DFT results

Formula; Symmetry; Case; expt.; Functional; Remark; Result
NbTe5; Cmcm, No. 63; 2D slab, 1-layer slab; -; rVV10; -; electronic DOS in a window of about ±0.2 eV centered on the Fermi energy 0.477 states/eV per atom
TaNbAgS4; -; neutral Ta vacancy in a sheet, 28-atom host supercell, chemical potentials taken from the elemental phases; -; HSE06; doubtful: it includes the strain energy of another functional's geometry; ΔEf 5.52 eV
HfPt6Ag; P4/mmm; neutral Ag-on-Hf antisite, 32-atom cell; -; PBEsol; -; electronic DOS in a window of about ±0.4 eV centered on the Fermi energy 0.832 states/eV per atom
TiV2Cr; P4/mmm; -; -; PBEsol; without LO-TO splitting; highest optical phonon frequency at Γ 281 1/cm
Ti2As; P31m; Ta substituting for Ti (11-fold site), 1 in 18; -; PBEsol; -; energy of substitution 0.83 eV
TiAl5; Cmmm; (010) surface, 12.5 Å film; -; PBEsol+DMFT; -; "highest long-lived on-site d-electron moment in the paramagnetic (PM) phase 0.119 μ_B; max. instantaneous d moment 1.665 μ_B; quasiparticle mass renormalization 1.066"
Sc5AuAl4; P4/mmm; (101) surface, 9.9 Å film; -; r²SCAN+SOC; -; electronic DOS in a window of about ±0.2 eV centered on the Fermi energy 0.715 states/eV per atom
Sc4CuAg5; Cmmm; -; -; MACE-MPA-0 (machine-learned potential); -; "polycrystalline transverse sound velocity 2.282 km s⁻¹; Debye temperature from elastic wave velocities 284.2 K"
La2Pd3Si3; Pmmn; Pt substituting for Pd (site 1 of 3), 1 in 12; -; PBEsol; -; electronic DOS in a window of about ±0.4 eV centered on the Fermi energy 0.607 states/eV per atom
Cd7S3SeTe3; Cm; Bi substituting for Te (site 1 of 3), 1 in 9; -; PBEsol; doubtful; "net spin magnetization integrated over the cell 0.117 μ_B; largest single-site spin moment (m_max) 0.029 μ_B"
La3Ni4Ga2; C2/m; Al substituting for Ga, 1 in 6; -; HSE06; doubtful: it includes the strain energy of another functional's geometry; energy of substitution 0.10 eV
Cd3SeTe2; P63mc, No. 186; -; -; HISS; -; "computed maximum gap around the Fermi energy 1.457 eV; computed gap between the highest occupied and lowest unoccupied levels 1.457 eV"
PrAsO4; I41/a; -; -; PBEsol; -; largest single-site spin moment (m_max) 1.889 μ_B
RuPd7; Fm-3m, No. 225; neutral Pd vacancy (next to 12 Pd), 32-atom supercell; -; LDA; -; electronic DOS in a window of about ±0.4 eV centered on the Fermi energy 1.621 states/eV per atom
PdPtGe; P3m1, No. 156; -; -; v2-sregTM; -; computed electronic band gap 0.00 eV
Hg3ZrSe2Br6; P21/c, No. 14; -; volume 29.88 Å³/atom (diffraction); r²SCAN; -; cell volume per atom 31.1 Å3/atom
TaMo3Se8; Imm2, No. 44; -; -; HSE06+D3(BJ); -; electronic DOS in a window of about ±0.4 eV centered on the Fermi energy 0.226 states/eV per atom
AlB3As4 (11-20); R3m, No. 160; 7.0 Å thick; -; r²SCAN+SOC; doubtful: it includes the strain energy of another functional's geometry; surface energy 0.91 J/m^2
NiAu4Ag; P4/mmm, No. 123; -; -; mBEEF; -; electronic DOS in a window of about ±0.2 eV centered on the Fermi energy 0.480 states/eV per atom
ordered LiMg0.5Zn0.5N; R3m, No. 160; -; -; r²SCAN; -; formation energy per atom -0.59 eV atom⁻¹
ordered Mg0.5Hg0.5Se; Pmn21, No. 31; Cl substituting for Se (next to 1 Hg and 3 Mg), 1 of 16 replaced; -; HSE06; doubtful: it includes the strain energy of another functional's geometry; energy of substitution 0.29 eV
CaZnSn (001); Pnma, No. 62; 7.9 Å thick; -; AM05; -; electronic DOS in a window of about ±0.2 eV centered on the Fermi energy 0.207 states/eV per atom
Al3As2Sb; Pm; neutral H interstitial, 48-atom cell, from the pure elements; -; MS-PBEl; doubtful: it includes the strain energy of another functional's geometry; ΔEf 1.63 eV
Sr4O3F2; C2/m; (110) surface, 10.2 Å film; -; HSE06; -; VBM depth below vacuum 4.34 eV
Gd2Bi2S3O3; Cm, No. 8; -; -; MACE-MPA-0 (machine-learned potential); -; "Hill shear modulus 14.96 GPa; E_VRH 39.87 GPa; maximum phonon frequency at Γ (simulation cell) 515.2 1/cm; Poisson's ratio from the Hill-averaged bulk and shear moduli 0.333; longitudinal acoustic velocity (polycrystalline average) 3.099 km s⁻¹; polycrystalline transverse sound velocity 1.552 km s⁻¹"
Hf2SnS5Te; P3m1, No. 156; neutral interstitial Te, 36-atom supercell; -; r²SCAN+D3(BJ); doubtful; electronic DOS in a window of about ±0.4 eV centered on the Fermi energy 0.095 states/eV per atom
CaSn3Se4; Pm-3m, No. 221; -; -; r²SCAN; -; bulk elastic modulus 53 GPa
MnPtCu2 (100); I4/mmm, No. 139; 3.7 Å thick; -; r²SCAN+rVV10; -; largest single-site spin moment (m_max) 4.360 μ_B
MgYNiCu; F-43m, No. 216; neutral Mg on the Cu site, 32-atom host supercell, chemical potentials taken from the elemental phases; -; SCAN; doubtful: it includes the strain energy of another functional's geometry; ΔEf 0.63 eV
PdNiGa; P4/nmm; Zn substituting for Ga, 1 in 8; -; PBEsol; -; energy of substitution 0.90 eV
FrCdP (101); P4/nmm, No. 129; 8.0 Å thick; -; r²SCAN+rVV10; -; VBM depth below vacuum 3.54 eV
ordered W0.75Mo0.25; C2/m, No. 12; Ta substituting for Mo, 1 of 8 replaced; -; PBEsol; -; electronic DOS in a window of about ±0.4 eV centered on the Fermi energy 0.502 states/eV per atom